With EAM (force field), we obtain for Fe2CoCu (Pmmm, No. 47) a lowest zone-centre optic mode frequency (negative when imaginary) of 92.19 cm-1. Calculations on Ge2ZrTiO6 (I4mm) with DFT-PBE yield a computed smallest valence-to-conduction band gap at the same k-point of 2.655 eV. Calculations on LiAuTe (Fddd, No. 70) with DFT-PBE yield a length of lattice vector a of 10.15 Å, a unit-cell edge length b of 10.79 Å, a cell parameter along the c axis of 11.81 Å, a ρ of 6.810 g/cm³, an average nearest-neighbour interatomic distance of 2.695 Å and a minimum distance from Te to its nearest neighbors of 2.606 Å. Calculations on Ti2NbC2N (I4mm, No. 107) with PET-OMat-S (machine-learned potential) yield a shear modulus (VRH average) of 166.2 GPa, an isotropic Young's modulus in the Voigt–Reuss–Hill (VRH) scheme of 412.8 GPa, a C11 of 490.8 GPa, a C12 of 184.6 GPa, a C13 of 131.9 GPa and a C33 of 519.2 GPa. Calculations on YSc2Ga2N5 (R3m, No. 160) with PET-OMat-S (machine-learned potential) (remark: without LO-TO splitting) yield a highest optical phonon frequency at Γ of 655 cm-1. With DFT (LDA), we obtain for NbW4 (C2/m, No. 12) an electronic DOS in a window of about ±0.2 eV centered on the Fermi energy of 0.408 states/eV per atom. Calculations on cuprous selenide (Cu2Se) (Pn-3m, No. 224) with DFT (LDA) yield a computed energy band gap of 1.62 eV. In the lab, Cu2Se (fluorite, Fm-3m) shows a band gap of 1.2 eV (300 K, direct, uncertain). Calculations on IrSi2 (Fm-3m) (+1.2% uniaxial strain along [001]) with optB88-vdW yield a volume per atom of 16.0 Å³/atom. Calculations on BeBrCl (Ima2, No. 46) (under uniaxial strain of +2% in the [001] direction, other dimensions fixed) with r2SCAN+D3(BJ) yield a computed energy band gap of 6.44 eV. With DFT (r2SCAN), we obtain for CrTiCN (R3m) an electronic DOS in a window of about ±0.2 eV centered on the Fermi energy of 0.360 states/eV per atom, a Fermi velocity averaged over the Fermi surface of 3.880 10⁵ m/s, a spin polarization P close to the Fermi level of 46.20 % and a largest single-site spin moment (m_max) of 2.544 μB. With SevenNet-l3i5 (machine-learned potential), we obtain for ZnIn2S4 (I-4) a volume per atom of 25.0 Å³/atom. In experiments on ZnIn2S4 (R3m), the volume is 22.65 Å³/atom (diffraction). With DFT-PBE, we obtain for ordered Ta0.25Nb0.75N (Pmmm, No. 47) a computed energy band gap of 0.00 eV. With HSEsol, we obtain for a sheet of Cr2IBr5 a largest single-site spin moment (m_max) of 3.106 μB. Calculations on silicon dioxide (SiO2) (P3121, No. 152) ((0001) biaxial strain, ε∥ = +3.6%, ε⊥ = 0) with DFT-PBEsol yield an energy relative to the unstrained structure of 7.386 meV atom⁻¹ and a half-trace of the in-plane stress tensor (compression negative) of 2.378 GPa. Calculations on 4H-silicon carbide (initial structure: P63mc, variant 1) with optB88-vdW (remark: doubtful: it includes the strain energy of another functional's geometry) yield a ΔHf of -0.31 eV atom⁻¹. In experiments on it, the formation enthalpy is -66.6 kJ/mol (4H). Calculations on ordered Hf0.5Zr0.25Ti0.25S2 (P2/m, No. 10) ([010] axis strained uniaxially by +1.5%) with PET-OMat-S+D3(BJ) (machine-learned potential) yield an energy relative to the unstrained structure of 1.845 meV atom⁻¹ and a uniaxial stress (+ tensile, − compressive) of 1.895 GPa.